First-principles data

We ran r2SCAN on orthorhombic CaMgSeS (space group #38) and found that its atomic volume is 23.9 Å³/atom. When tetragonal VAu₃Cu₂ (space group #123) is calculated with HSE06 (remark: not the ground state; doubtful), the atomic volume is 14.9 Å³/atom. When monoclinic TaNbAsP (space group #7) is calculated with r2SCAN, the atomic volume is 16.7 Å³/atom. When AgZnHgI5 (space group P1) is calculated with r2SCAN, the atomic volume is 41.7 Å³/atom. When orthorhombic V₃MoW (space group #63) is calculated with PET-OMAD-S (machine-learned potential), the atomic volume is 13.9 Å³/atom. We ran HSE06 on tetragonal YTaSbO (space group #129) and found that its atomic volume is 19.5 Å³/atom. We ran r2SCAN on Bi4O4TeSe (space group Cmmm) and found that its atomic volume is 19.6 Å³/atom. We ran PBEsol on α-SrSiO₃ (space group #15) (+2.4% (001) biaxial strain) and found that its atomic volume is 15.2 Å³/atom. Experiment gives unstrained SrSiO3 (C2/c) a volume of 14.87 Å³/atom (293 K, diffraction). We ran PET-OMAD-S (machine-learned potential) on TaNb2C3 (space group P-62c) and found that its atomic volume is 12.0 Å³/atom. We ran MACE-MPA-0 (machine-learned potential) on cubic Zr₃AuN (space group #221) and found that its atomic volume is 17.6 Å³/atom. When monoclinic Ca₆Se₅ (space group #12) is calculated with PBEsol, the atomic volume is 27.1 Å³/atom. We ran rVV10 on rhombohedral LaHBrI (space group #160) (external pressure of 0.5 GPa) and found that its atomic volume is 27.4 Å³/atom.